Calculations on BaCu2S2 in I4/mmm (-1% uniaxial strain along [100]) with PBEsol yield an energy relative to the unstrained cell of 0.764 meV/atom and a uniaxial stress, positive in tension of -1.248 GPa.
Calculations on antiperovskite Mn3AlC (fixed Mn3ZnC cell) with RPBE yield a magnetic moment of 0.91 μB/atom. As measured, Mn3AlC (Pm-3m) has a net moment of 0.72 μB/atom (extrapolated to 0 K, from the saturation magnetisation, on an induction-melted alloy).
With PBEsol, we obtain for rhombohedral Cd2GeSiO6 in R3, #146 (remark: doubtful) a hole mass (harmonic mean over directions) of 2.190 m_e.
With PBE+D3(BJ), we obtain for monoclinic Mg2GeSnN4 in Pc, #7 a computed band gap of 1.76 eV.
Calculations on orthorhombic Pb4Zr2Sb2O13 in Imm2, #44 (pressurized to 9 GPa) with r2SCAN yield a hole mass (harmonic mean over directions) of 0.886 m_e.
Calculations on I-AuBr in I41/amd, #141 (under biaxial strain of +1.5% in the (001) plane) with PBE+D3(BJ) (remark: doubtful) yield an electron effective mass of 0.67 m_e.
Calculations on trigonal InB3N4 in P3m1, #156 with SevenNet-l3i5 (machine-learned potential) yield a bulk modulus of 231 GPa.
With MACE-MPA-0+D3(BJ) (machine-learned potential), we obtain for rhombohedral PbSi5N8 in R-3m, #166 (remark: without LO-TO splitting) a highest zone-center phonon of 854 cm-1.